{"formula": "ReTe2", "sg": "P-3m1", "xc": "rev-vdW-DF2", "net magnetic moment [μB per atom]": 0.34}
{"formula": "ordered Sn0.25Ge0.5Si0.25O2", "sg": "Immm", "xc": "HSE06@PBE", "computed band gap [eV]": 3.82}
{"formula": "Al4P3As", "sg": "I-42m", "xc": "MACE-MPA-0 (machine-learned potential)", "lowest optical phonon at the zone centre (negative if imaginary) [cm⁻¹]": 130.6}
{"formula": "ordered W0.5Mo0.5S2", "case": "nanosheet, fixed WMoSe4 cell", "xc": "PBE0@PBE", "ionization potential [eV]": 6.19}
{"formula": "AsSbSeTe2", "case": "nanosheet", "xc": "TPSS", "remark": "doubtful: it includes the strain energy of another functional's geometry", "formation energy [eV per atom]": -0.12}
{"formula": "GaAl2", "sg": "Cmcm", "xc": "PET-MAD-S 1.6 (machine-learned potential)", "formation energy [eV per atom]": 0.06}
{"formula": "TaNbSi2", "sg": "R-3m", "xc": "r2SCAN meta-GGA", "density [g/cm³]": 8.101, "mean distance to the nearest neighbour [Å]": 2.565, "lattice constant a [Å]": 3.630, "lattice constant c [Å]": 17.78, "mean distance from the Si site to its 6 nearest neighbours [Å]": 2.567}
{"formula": "AlGaO3", "sg": "Cm", "xc": "r2SCAN meta-GGA", "lowest optical phonon at the zone centre (negative if imaginary) [cm⁻¹]": 128.9}
{"formula": "Cu2NCl", "sg": "C2", "xc": "DFT-LDA", "lattice constant a [Å]": 4.291, "lattice constant b [Å]": 4.291, "lattice constant c [Å]": 5.887, "density [g/cm³]": 5.427, "mean distance to the nearest neighbour [Å]": 2.001, "β of the conventional cell [°]": 94.66}
{"formula": "ordered SrZrS0.5Se2.5", "sg": "Amm2", "xc": "SevenNet-l3i5 (machine-learned potential)", "lowest optical phonon at the zone centre (negative if imaginary) [cm⁻¹]": -74.00}
{"formula": "Sn3N4", "sg": "P31c", "measured": "Sn3N4 (Fd-3m): band gap 1.6 eV (powder, soft X-ray absorption and emission spectroscopy)", "xc": "PBE0@PBE", "computed band gap [eV]": 2.28}
{"formula": "α-CsCl", "sg": "Pm-3m", "case": "pressure: 1 GPa", "measured": "CsCl (Pm-3m): highest zone-centre phonon 101 cm⁻¹ (film, far-infrared transmission)", "xc": "DFT-LDA", "remark": "without LO-TO splitting", "highest zone-center phonon frequency [cm⁻¹]": 124}
{"formula": "rhombohedral GeTe", "case": "pressure: 6 GPa", "measured": "GeTe (rhombohedral ferroelectric, R3m) at ambient pressure: highest zone-centre phonon 127 cm⁻¹ (Raman scattering)", "xc": "r2SCAN meta-GGA", "remark": "without LO-TO splitting", "highest zone-center phonon frequency [cm⁻¹]": 135}
{"formula": "Sr2NbTiO6", "sg": "P4/mmm", "case": "pressure: 4 GPa", "xc": "DFT (PBEsol)", "density of states within about 0.2 eV of the Fermi level [states/eV per atom]": 0.186}
{"formula": "NiZn", "sg": "P-6m2", "xc": "r2SCAN meta-GGA", "density of states at the Fermi level [states/eV per atom]": 0.672}
{"formula": "Na2Cd3Se4", "sg": "P-43m", "xc": "PBE+D3(BJ)", "hole mass (harmonic mean over directions) [m_e]": 0.325}
{"formula": "LiNbO2", "sg": "P6_3/mmc", "case": "ε_biax = +1% in the (11-20) plane", "xc": "DFT (PBEsol)", "hole mass (harmonic mean over directions) [m_e]": 0.649, "energy relative to the unstrained cell [meV/atom]": 1.768, "mean in-plane stress, positive in tension [GPa]": 3.477}
{"formula": "Fe3CoPtNi", "sg": "P3m1", "xc": "r2SCAN meta-GGA", "remark": "doubtful: it includes the strain energy of another functional's geometry", "formation energy [eV per atom]": -0.08}
{"formula": "YSc2N3", "sg": "P4/mmm", "xc": "BLYP", "volume [Å³ per atom]": 13.1}
{"formula": "Mg3ZnO4", "sg": "P4/mmm", "xc": "PBE0+D3(BJ)-ATM", "computed band gap [eV]": 5.24}
{"formula": "ScTaMn4", "sg": "P-6m2", "case": "ε_biax = +0.8% in the (0001) plane", "xc": "PET-OMat-S (machine-learned potential)", "volume [Å³ per atom]": 13.5}
{"formula": "ordered Mg0.5Cd0.5Te", "sg": "P3m1", "xc": "PET-MAD-S 1.6 (machine-learned potential)", "volume [Å³ per atom]": 34.5}
{"formula": "SnPbSi", "sg": "P3m1", "case": "fixed SnGeSi cell", "xc": "DFT (PBEsol)", "mean distance to the nearest neighbour [Å]": 2.703, "mean distance from the Pb site to its 4 nearest neighbours [Å]": 2.836}
{"formula": "rock-salt GeS", "sg": "Fm-3m", "measured": "GeS (Pnma): volume 20.48 Å³/atom (diffraction)", "xc": "rev-vdW-DF2", "volume [Å³ per atom]": 20.3}